Simulation summary

Measurements on BaSnO3 (Pm-3m) find a static permittivity of 18 (298 K, at 2.5 MHz). Calculations on cubic barium metastannate with revPBE+D3 yield a static dielectric constant of 22.5.
With hybrid DFT (HSE06), we obtain for L12 CoPt3 a formation energy of -0.33 eV per atom.
Calculations on Ba3Cr2O8 (barium chromate(V)) in R-3m with DFT (r2SCAN) yield a spin moment of Cr of 0.74 μB.
With PBE0, we obtain for CuF (copper monofluoride) in F-43m a computed least direct gap of 1.23 eV.
With DFT (r2SCAN), we obtain for Ag8GeS6 in Pna21 a cohesive energy of 3.20 eV per atom.
With AM05, we obtain for corundum-type divanadium trioxide in R-3c a net magnetic moment of 0.43 μB per atom.
Experimentally, IrSn2 (Fm-3m) has a = 6.338 Å (diffraction). With rVV10, we obtain for IrSn2 in Fm-3m a lattice constant a of 6.506 Å.
Experiment gives LaNiC2 (Amm2) a = 3.956, b = 4.563, c = 6.204 Å (on the paper's own axes). With BEEF-vdW, we obtain for LaNiC2 (lanthanum nickel dicarbide) in Amm2 a lattice constant a of 3.995 Å, a lattice constant b of 4.585 Å and a lattice constant c of 6.201 Å.
In the lab, AuSn4 (Ccce) shows a = 6.516 Å (298 K, Bond X-ray diffractometry, on the paper's own axes). With LAK, we obtain for η-AuSn4 in Ccce a lattice constant a of 6.844 Å, a lattice constant b of 12.049 Å and a lattice constant c of 6.813 Å.
Calculations on K3CdB5O10 in P2_1/c with optB86b-vdW yield a formation energy of -2.35 eV per atom.
Experiment gives Ru3Sn7 (Im-3m) a = 9.353 Å (293 K, diffraction). With PBE+D3, we obtain for Ru3Sn7 in Im-3m a lattice constant a of 9.369 Å.
When ZnGeP2 (I-42d) is measured, the volume is 20.05 Å³/atom (diffraction). Calculations on chalcopyrite zinc germanium diphosphide in I-42d with DFT (r2SCAN) yield a volume of 19.9 Å³ per atom.